crystal & symmetry & case & functional & remark & average volume per atom [A^3/atom] & experiment \\
\hline
K & Im-3m & -0.8% biaxial strain in the (110) plane & MACE-MPA-0 (machine-learned potential) & - & 74.3 & unstrained K (Im-3m): volume 75.62 Å³/atom (diffraction) \\
chalcopyrite-ordered GaInAs2 & - & - & LDA & - & 24.8 & - \\
PbGe3O8 & Immm & - & PET-OMAD-S (machine-learned potential) & - & 10.6 & - \\
cubic perovskite CsHgF3 & - & - & r²SCAN & - & 19.4 & volume 19.09 Å³/atom (diffraction) \\
wurtzite aluminum nitride & - & +1.5% uniaxial strain along [11-20] & PBE+D3 & - & 10.5 & unstrained AlN (P63mc): volume 10.43 Å³/atom (diffraction) \\
CuAu-ordered Ga2PAs & - & +2.25% biaxial strain in the (001) plane & PET-MAD-S 1.6+D3(BJ) (machine-learned potential) & - & 21.7 & - \\
smithsonite (zinc carbonate) & - & at 10 GPa & PET-OMAD-S (machine-learned potential) & - & 8.7 & ZnCO3 (R-3c) at ambient pressure: volume 9.39 Å³/atom (diffraction) \\
Ru3Ir & P-6m2 & - & r²SCAN & - & 13.7 & - \\
SiC (silicon carbide) & Cmmm & - & r2SCAN+D3(BJ) & - & 14.3 & SiC (R3m): volume 10.33 Å³/atom (diffraction) \\
zinc-blende ZnS & F-43m & at 3 GPa & PET-OMAD-S (machine-learned potential) & - & 18.5 & ZnS (F-43m) at ambient pressure: volume 20.51 Å³/atom (diffraction) \\
BaPbF4 & P4/mmm & - & GGA-PBEsol & doubtful & 18.1 & - \\
Au (gold) & Fm-3m & at 12 GPa & PET-OMAD-S (machine-learned potential) & - & 15.9 & Au (Fm-3m) at ambient pressure: volume 16.88 Å³/atom (293 K, diffraction) \\
Ti & Fm-3m & - & PET-OMAD-S (machine-learned potential) & - & 16.7 & Ti (P63/mmc): volume 17.66 Å³/atom (diffraction) \\
ScTiN2 & P4/nmm & 2 + 2 superlattice & GGA-PBEsol & - & 10.2 & - \\
CuRh3 & Pm-3m & - & GGA-PBE & - & 13.8 & - \\
purple gold (AuAl2) & - & +0.8% biaxial strain in the (110) plane & EAM (force field) & - & 19.2 & unstrained AuAl2 (Fm-3m): volume 18.00 Å³/atom (diffraction) \\
CdHgS2 & Cm & - & PET-OMAD-S (machine-learned potential) & - & 25.0 & - \\
RbN3 (rubidium azide) & P4/mmm & +1.5% biaxial strain in the (100) plane & GGA-PBEsol & - & 19.6 & - \\
Cd2HgSeTe2 & I-4m2 & - & GGA-PBEsol & - & 32.4 & - \\
CaSi2 (calcium disilicide) & Fm-3m & - & MACE-MPA-0 (machine-learned potential) & - & 26.3 & CaSi2 (P-3m1): volume 22.25 Å³/atom (diffraction) \\
AlTiC2 & R-3m & - & GGA-PBEsol & - & 9.8 & - \\
α-tin & Fd-3m & -2% biaxial strain in the (001) plane & LDA & - & 33.6 & unstrained Sn (Fd-3m): volume 34.19 Å³/atom (diffraction) \\
sederholmite (nickel(II) selenide) & - & - & GGA-PBE & - & 15.5 & volume 15.51 Å³/atom (diffraction) \\
TiMo & Pm-3m & - & GGA-PBEsol & - & 15.3 & - \\